Pb4Cu(SO4)2(OH)6 (P-1): theory against experiment

Volume. In the lab it is 12.11 Å³/atom (diffraction). Calculations give 12.24 Å³/atom with r²SCAN+U, 12.24 Å³/atom with r²SCAN and 11.9 Å³/atom with r²SCAN+rVV10.

Density. Experiment gives 6.044 g/cm³ (chenite, single crystal, from unit cell, X-ray) and 5.98 g/cm³ (chenite). Calculations give 5.96 g/cm³ with r²SCAN, 5.96 g/cm³ with r²SCAN+U and 6.13 g/cm³ with r²SCAN+rVV10.